Calculated properties

[HSE] CsKPdGe₂ (space group No. 187): theoretical band gap = 0.87 eV
[GGA-PBEsol] ZnPd₅Al₄ (space group No. 123): lowest zone-center optical phonon frequency (negative if imaginary) = 65.02 1/cm, basal-plane resistivity due to electron-phonon scattering at 300 K = 9.134 micro-ohm cm, phonon contribution to the c-axis resistivity at 300 K = 9.904 micro-ohm cm, λ = 0.434, electron mean free path λ (300 K) = 12.09 nm
[r²SCAN] MgPt₂Ni (space group No. 65), +4.5% shear, axes [010] and [100]: theoretical band gap = 0.00 eV
[PET-OMat-S (machine-learned potential)] discandium carbide (space group No. 164), (0001)-plane biaxial strain: -1% (remark: without LO-TO splitting): highest-frequency Γ mode without LO–TO splitting = 466 1/cm
[PET-OMat-S (machine-learned potential)] TiNbCoAl5 (space group P4/mmm): lowest zone-center optical phonon frequency (negative if imaginary) = 82.83 1/cm
[GGA-PBEsol] Cd₂SiTe₄ (space group No. 121) (remark: doubtful): conduction-band effective mass = 0.16 mₑ
[GGA-PBEsol] CdAgCl₃ (space group No. 162): E_form = -0.85 eV atom⁻¹
[MACE-MPA-0 (machine-learned potential)] MnCo₂Al (space group No. 225), +1.6% (001) biaxial strain, out-of-plane dimension fixed: energy difference ΔE with respect to the unstrained lattice = 7.109 meV per atom, average in-plane stress (tensile positive) = 5.832 GPa
[TM] Fe₃Ga (space group No. 71), uniaxial strain ∥ [010]: +1%: density of states within about 0.2 eV of the Fermi energy = 0.542 states/eV per atom, avg. Fermi velocity vF = 3.970 10⁵ m/s, spin polarization near the Fermi level = -20.05 %, highest spin magnetic moment among all atomic sites = 2.426 μ_B [measured: unstrained Fe3Ga (Fm-3m): ordered moment 1.5 μB (for Fe, 298 K, site A)]
[r²SCAN] calcite CaCO3 (space group R-3c), at 2.5 GPa: relative volume variation = -2.909 %
[DD-r2SCANH] ordered InSe₂.₅S₀.₅ (space group No. 1), uniaxial strain ∥ [001]: -1%: theoretical minimum vertical band gap = 1.673 eV
[PET-OMat-S (machine-learned potential)] chalcopyrite AgAlS2 (space group I-42d), +2.4% biaxial strain in the (110) plane: mean atomic volume = 22.2 Å³ per atom [measured: unstrained AgAlS2 (I-42d): volume 20.80 Å³/atom (diffraction)]
[r²SCAN] MnGaGe (space group P4/nmm), -3.6% biaxial strain in the (100) plane: lowest zone-center optical phonon frequency (negative if imaginary) = 87.81 1/cm
[MACE-MPA-0 (machine-learned potential)] Sc9Hf2Zr (space group Immm): mean atomic volume = 23.6 Å³ per atom
[r²SCAN] Ag₂Cu₃Ge (space group No. 166): mean atomic volume = 14.1 Å³ per atom
[r²SCAN] Al₂PTaO₈ (space group No. 65) (remark: doubtful: two programs disagree under PBEsol; without LO-TO splitting): highest-frequency Γ mode without LO–TO splitting = 941 1/cm
[r²SCAN] Nb2AlC (space group R-3m), +1.5% biaxial strain in the (0001) plane: unit-cell parameter a = 3.162 Å, lattice parameter c = 20.90 Å, crystallographic density Dx = 6.187 g/cm^3, mean NN distance = 2.370 Å, smallest first-neighbour distance of niobium = 2.185 Å, longest Nb–neighbour distance in the first coordination sphere = 2.185 Å [measured: unstrained Nb2AlC (P63/mmc): density 6.34 g/cm³ (polycrystal)]
[DD-PBE0] K5AuCl4 (space group C2/m): theoretical band gap = 5.49 eV
[HSE] RbKAu₂SeS (space group No. 38), (001)-plane biaxial strain: +1%: theoretical minimum vertical band gap = 3.103 eV
[r²SCAN] Ba2CuZn (space group R3m): density of states within about 0.2 eV of the Fermi energy = 0.863 states/eV per atom, avg. Fermi velocity vF = 3.746 10⁵ m/s
[GGA-PBEsol] Ta3Pd2 (space group I4/mmm), +1% biaxial strain in the (001) plane: lowest zone-center optical phonon frequency (negative if imaginary) = 100.2 1/cm
[MS-B86bl] RbGeSbBr₆ (space group No. 149) (remark: doubtful): hole effective mass (harmonic mean over directions) = 6.557 mₑ
[HSE] SrCaNI (space group No. 186): theoretical band gap = 3.09 eV
[GGA-PBEsol] MgSnTe2 (space group P3m1): lowest zone-center optical phonon frequency (negative if imaginary) = 46.97 1/cm, average electronic part of the relative permittivity = 11.73, direction-averaged n(0) = 3.426